* NiSnGe (F-43m): PBEsol E_f -0.20 eV atom⁻¹
* Ti3Bi (Pm-3n): r2SCAN+rVV10 E_f -0.18 eV atom⁻¹
* Rb3K3Te2SSe3 (R3): SOGGA11 E_f -0.77 eV atom⁻¹
* BeZn4Te5 (R3m): PBEsol E_f -0.37 eV atom⁻¹
* Zr2Ta2Rh (I4/mmm): PET-OMAD-S (machine-learned potential) E_f -0.32 eV atom⁻¹
* WCuAl2 (P4/mmm): HSE06 (remark: doubtful: it includes the strain energy of another functional's geometry) E_f -0.03 eV atom⁻¹
* Cd4Zn2STe5 (P3m1): r2SCAN E_f -0.54 eV atom⁻¹
* PdAgC2 (P63/mmc): LDA E_f 1.70 eV atom⁻¹
* fluorite-type platinum dialuminide: r2SCAN+rVV10 E_f -0.95 eV atom⁻¹; vs lab value: formation enthalpy -252 kJ/mol (quoted from the de Boer and Pretorius compilations)
* RbK2Cl3 (P-3m1): mBEEF E_f -2.26 eV atom⁻¹
* SnS2 (stannic sulfide) (P21): HSE06 E_f -0.30 eV atom⁻¹; vs lab value: SnS2 (P-3m1): formation enthalpy -167 kJ/mol (298 K)
* Lu2CuAl3 (P3m1): r2SCAN E_f -0.46 eV atom⁻¹
* CaSn2As (P4/mmm): PBEsol+D3(BJ) (remark: doubtful: it includes the strain energy of another functional's geometry) E_f -0.51 eV atom⁻¹
* Ba2Rh2Zn (Immm): HSE06 (remark: doubtful: it includes the strain energy of another functional's geometry) E_f -0.37 eV atom⁻¹
* Au3Al (P4/mmm): PET-MAD-S 1.6 (machine-learned potential) E_f -0.16 eV atom⁻¹
* SnPbSi2CGe3 (Cm): r2SCAN+rVV10 (remark: doubtful: it includes the strain energy of another functional's geometry) E_f 0.35 eV atom⁻¹
* Ta2AgCu5 (P4/mmm): SevenNet-0 (machine-learned potential) E_f 0.14 eV atom⁻¹
* Cd2SnS2Te (P3m1): PET-OMAD-S (machine-learned potential) E_f -0.36 eV atom⁻¹
* CuRh3 (I4/mmm): r2SCAN+rVV10 E_f 0.03 eV atom⁻¹
* HfTiMoAg (P4mm): PBEsol E_f -0.11 eV atom⁻¹
* MgLaNi2P2 (P-3m1): LDA E_f -0.97 eV atom⁻¹
* Ga4AlAs3Sb2 (R3m): PET-MAD-S 1.6 (machine-learned potential) E_f -0.37 eV atom⁻¹
* LaNi2PC (Cmcm): optPBE-vdW E_f -0.48 eV atom⁻¹
* Ba2AuSb (P4/mmm): PBEsol E_f -0.84 eV atom⁻¹